Crystal; Space group; Case; Method; Remark; Result; measured
TbCdAs; No. 187; -; PBEsol; -; volume 23 Å³/atom; -
L10 MgIn; -; ε_biax = +2% in the (110) plane; WC; -; volume 23 Å³/atom; unstrained MgIn (P4/mmm): volume 23.03 Å³/atom (diffraction)
w-BN; -; ε_biax = +1% in the (0001) plane; LDA; -; "lowest zone-center optical phonon frequency (negative if imaginary) 474.8 cm-1; mean clamped-ion dielectric constant 4.590"; unstrained BN (cubic): electronic permittivity 4.5 (polycrystal, 298 K, hot-pressed compact of crystallites, infrared reflectivity oscillator analysis)
LuScSi2O7; C2; +1.8% shear strain between [010] and [001]; WC; -; calculated min. direct gap 4.815 eV; -
In2GaAlAs4; No. 25; +2.4% shear deformation between [100] and [001]; SCAN; -; calculated min. direct gap 0.305 eV; -
Ca2TiSiO6; Fm-3m; +4.5% biaxial strain in the (001) plane; PBEsol; -; "strain energy 46.21 meV per atom; average in-plane stress (σxx + σyy)/2 (tensile > 0) 14.97 GPa"; -
ordered Sn0.25Si0.75O2; No. 1; -; PBE0@PBE; -; calculated electronic band gap 6.4 eV; -
PdSb2; No. 15; -; PET-OMat-S (machine-learned potential); without LO-TO splitting; highest-frequency Γ mode without LO–TO splitting 205 cm-1; -